Within HSE12s+SOC, a SnGaAu3(010) slab in P21/m, monoclinic (4.2 Å thick layer) (remark: doubtful: it includes the strain energy of another functional's geometry) is found to have a surface energy σ of 0.6 J/m².

A slab cut parallel to the (110) plane of K4RbF5 (around 11 Å thick, {321} surface in the parent cubic setting, substitutional Cs on the outermost K sites) was studied in GGA-PBEsol, where its nearest-neighbor distance averaged over all atoms equals 2.553 angstrom, its out-of-plane distance between the outermost atoms equals 10.52 angstrom and its minimum distance d_min from a substitution site to any atom in the rest of the slab equals 2.563 angstrom.

rhombohedral bismuth(III) telluride was studied in r²SCAN+D3(BJ) (remark: doubtful: the k-mesh, or the interpolation on it, may be too coarse), where its lattice constant c equals 31.63 angstrom. In the lab, it shows a = 4.38, c = 30.36 Å (trigonal, layered).

Within LDA+U, Sn2FeLiO6 in C2/c, monoclinic (remark: not the ground state) is found to have a maximum local spin moment of 4.191 μB.

Within MACE-MPA-0 (machine-learned potential), a NiPt2Y3(010) slab in P21/m, monoclinic (8.7 Å thick layer) is found to have a surface energy σ of 1.2 J/m².

Ti4Mn4Co4Sn3Ge in P-43m was studied in MACE-MPA-0 (machine-learned potential), where its average volume per atom equals 14 Å³/atom.

Within GW (G0W0 from PBE), neutral antisite In on the Al sublattice (InAl) in Al2GaInP4 in Pmm2, orthorhombic (64-atom supercell) is found to have a calculated max. energy gap near E_F of 1.899 eV and a calculated HOMO-LUMO energy gap ΔE_HL of 1.899 eV.

an AuCa2Sr(010) slab in Pnma, orthorhombic (9.9 Å thick layer) was studied in GGA-PBEsol, where its E_vac − E_F equals 2.7 eV.

a Fe2ScYCGe2(010) slab in Cm, monoclinic (7.7 Å thick layer) was studied in HSE (remark: doubtful), where its E_vac − E_F equals 4.1 eV.

A Ta substitutional on Y (Ta_Y) in fergusonite yttrium vanadate (1/4 substitution) was studied in r²SCANh, where its calculated max. energy gap near E_F equals 1.773 eV, its calculated HOMO-LUMO energy gap ΔE_HL equals 1.488 eV, its net spin magnetic moment per cell equals 2 μB and its maximum local spin moment equals 0.928 μB. Experiment gives undoped YVO4 (zircon, I41/amd) a band gap of 3.8 eV (single crystal, optical absorption and reflectance).

Within GGA-PBEsol, rock-salt SnSe in Fm-3m (remark: doubtful: the k-points may have missed a band edge, or a crossing of bands) is found to have a calculated HOMO-LUMO energy gap ΔE_HL of 0.032 eV.

Te2As2Se in R-3m was studied in mTASK, where its electron band mass equals 0.11 m_e.